First-principles data

crystal; space group; expt.; functional; result
Ti2TcO6; P-31m; -; r²SCAN+U; "maximum local magnetic moment 1.39 Bohr magnetons; saturation magnetization 0.00 T; lowest energy among non-FM spin configurations, referenced to FM -295 meV per magnetic atom"
Mo2CrLiO8; P1, No. 1; Mo2CrLiO8 (P-1): ordered moment = 2.3 μB (for Cr, low-temperature neutron diffraction); r²SCAN+U; "maximum local magnetic moment 2.40 Bohr magnetons; saturation magnetization 0.00 T; lowest energy among non-FM spin configurations, referenced to FM -5 meV per magnetic atom"
Ba3MnFe2O9; P63mc; -; r²SCAN; "maximum local magnetic moment 3.72 Bohr magnetons; saturation magnetization 0.31 T; lowest energy among non-FM spin configurations, referenced to FM -27 meV per magnetic atom"
CrFeNa2S4; P2/c, No. 13; -; r²SCAN; "maximum local magnetic moment 3.81 Bohr magnetons; saturation magnetization 0.00 T"
BaMn2As2; I4/mmm; ordered moment = 3.9 μB (ThCr2Si2 type, for Mn); r²SCAN; "maximum local magnetic moment 3.94 Bohr magnetons; saturation magnetization 0.00 T; lowest energy among non-FM spin configurations, referenced to FM -441.3 meV per magnetic atom"
CmB12; Fm-3m; -; r²SCAN; "maximum local magnetic moment 6.51 Bohr magnetons; saturation magnetization 0.00 T; unsigned degree of spin polarisation at EF 0.0 %; lowest energy among non-FM spin configurations, referenced to FM -103 meV per magnetic atom"
CrHfB4; Cmmm, No. 65; -; GGA-PBE; "maximum local magnetic moment 0.71 Bohr magnetons; saturation magnetization 0.00 T; unsigned degree of spin polarisation at EF 0.0 %; lowest energy among non-FM spin configurations, referenced to FM -28 meV per magnetic atom"
Ti2Sr2BaN5; I4/mmm, No. 139; -; r²SCAN; "maximum local magnetic moment 0.85 Bohr magnetons; saturation magnetization 0.07 T; unsigned degree of spin polarisation at EF 42 %; lowest energy among non-FM spin configurations, referenced to FM 0.0 meV per magnetic atom"
NiCo3Mn2Si2; P-4m2, No. 115; -; r²SCAN; "maximum local magnetic moment 3.32 Bohr magnetons; saturation magnetization 1.44 T; unsigned degree of spin polarisation at EF 100 %; lowest energy among non-FM spin configurations, referenced to FM 96 meV per magnetic atom"
Mn2CaN2; P-4m2, No. 115; -; r²SCAN; "maximum local magnetic moment 3.37 Bohr magnetons; saturation magnetization 0.00 T"
LiMn2As2; Immm; -; r²SCAN; "maximum local magnetic moment 3.80 Bohr magnetons; saturation magnetization 0.00 T; unsigned degree of spin polarisation at EF 0.0 %; lowest energy among non-FM spin configurations, referenced to FM -265.4 meV per magnetic atom"
ScVO(BO3); Pnma; -; r²SCAN; "maximum local magnetic moment 2.09 Bohr magnetons; saturation magnetization 0.00 T; lowest energy among non-FM spin configurations, referenced to FM -83 meV per magnetic atom"